{"compound": "IrOs3Er2", "space_group": "P6_3/mmc", "method": "r2SCAN", "ρ [g cm⁻³]": 17.30, "signed distance to the hull of all other phases (positive above) [meV atom⁻¹]": -14, "total DOS at the Fermi energy [per eV per atom]": 0.81}
{"compound": "HfCuKTe3", "space_group": "Cmcm", "method": "HSE06", "calculated minimum vertical gap between the valence and conduction bands [eV]": 0.31, "bandgap calculated with spin–orbit coupling (SOC) [eV]": 0.12}
{"compound": "ZnBiO2F", "space_group": "P4mm", "method": "r2SCAN+rVV10", "bulk modulus B [GPa]": 76}
{"compound": "LiMgOF", "space_group": "P4/mmm", "method": "r2SCAN", "volume per atom [A^3/atom]": 9.1}
{"compound": "Ni3MgB2", "space_group": "P6_222", "method": "r2SCAN", "ρ [g cm⁻³]": 6.27, "signed distance to the hull of all other phases (positive above) [meV atom⁻¹]": -119, "E_coh per atom [eV per atom]": 5.05, "total DOS at the Fermi energy [per eV per atom]": 0.21}
{"compound": "Hf5Hg4N4", "space_group": "R-3m", "system": "species: H2", "method": "r2SCAN", "exothermicity of the H2 uptake reaction [eV per molecule]": 1.43, "first-step H2 uptake by mass [%]": 0.06}
{"compound": "Mo2ZnO4", "space_group": "C2/c", "method": "r2SCAN+U", "E_form [eV per atom]": -1.77}
{"compound": "rhombohedral KNbO3", "space_group": "R3m", "observed": "KNbO3 (orthorhombic perovskite, Amm2): formation enthalpy = -1336 kJ/mol (powder, 298 K, oxide melt solution calorimetry with thermochemical cycle)", "method": "r2SCAN", "E_form [eV per atom]": -2.79}
{"compound": "Ni4ZnO8", "space_group": "R-3m", "system": "(0001) surface plane", "method": "r2SCAN", "γ_surf [J m-2]": 0.92}
{"compound": "HfZrN2IBr", "space_group": "P21/m", "system": "C on N's site", "method": "the study of a defect (r2SCAN+rVV10, against HSE06's band edges)", "formation energy of the defect with the Fermi level at mid-gap, under growth conditions that favour it [eV]": 1.76}
{"compound": "Sn2TiCd2O8", "space_group": "C2/m", "method": "the study of doping limits (r2SCAN, against HSE06's band edges)", "depth of the n-type pinning level below the bottom of the conduction band [eV]": 0.02}
{"compound": "RhSF", "space_group": "P4_2/mmc", "method": "r2SCAN", "G-modulus [GPa]": 74, "elastic modulus [GPa]": 189}
{"compound": "Mo3Ge2N2", "space_group": "P-6m2", "method": "r2SCAN", "ρ [g cm⁻³]": 8.60, "signed distance to the hull of all other phases (positive above) [meV atom⁻¹]": 202, "E_coh per atom [eV per atom]": 5.07, "total DOS at the Fermi energy [per eV per atom]": 0.32}
{"compound": "ordered In0.5Al0.5Br2", "space_group": "Pnna", "method": "derived from HSE06, and from the study of self-trapping (r2SCAN, with the carrier's self-interaction removed), with any spin-orbit correction", "calculated E_g (incl. any SOC shift) − STH level depth [eV]": 2.38}
{"compound": "PdTiRuO6", "space_group": "Cmmm", "method": "r2SCAN", "E_form [eV per atom]": -1.64}
{"compound": "Cu2Yb", "space_group": "Fd-3m", "method": "r2SCAN", "ρ [g cm⁻³]": 10.07, "signed distance to the hull of all other phases (positive above) [meV atom⁻¹]": 33, "total DOS at the Fermi energy [per eV per atom]": 0.80}
{"compound": "chalcopyrite magnesium germanium diarsenide", "method": "HSE06", "calculated bandgap [eV]": 1.50}
{"compound": "white tin (elemental tin)", "observed": "mean surface energy = 0.69 J/m²", "method": "r2SCAN+rVV10", "area-averaged γ of the equilibrium crystal shape (ECS) [J m-2]": 0.67, "area fraction of the dominant facet family in the Wulff shape [%]": 22, "Wulff shape flatness": 1.09, "elongation of the crystal's equilibrium form": 1, "equilibrium crystal shape (ECS) sphericity Ψ": 0.98, "formation energy of a 5 nm nanoparticle [eV per atom]": 0.211}
{"compound": "Tl2CuVSe4", "space_group": "Fddd", "method": "r2SCAN+rVV10", "E_form [eV per atom]": -0.57}
{"compound": "Sr3Nb2O7", "space_group": "I4/mmm", "method": "r2SCAN+rVV10", "E_form [eV per atom]": -3.13}
{"compound": "Hg2Mg8K47I63", "space_group": "Pmm2", "method": "r2SCAN+rVV10", "E_form [eV per atom]": -1.52}
{"compound": "SnIrTa", "space_group": "F-43m", "method": "r2SCAN", "r2SCAN-calculated ε_inf": 16.67}
{"compound": "Bi6TaO12", "space_group": "R-3", "method": "r2SCAN", "bulk modulus B [GPa]": 76}
{"compound": "orthorhombic perovskite scandium orthoaluminate", "system": "chlorine interstitial", "method": "r2SCAN, against HSE06's band edges", "E_C − E_D [eV]": 3.63, "acceptor level above the VBM [eV]": 2.94, "ionization energy of the deepest defect level, measured from the nearer band edge [eV]": 2.94}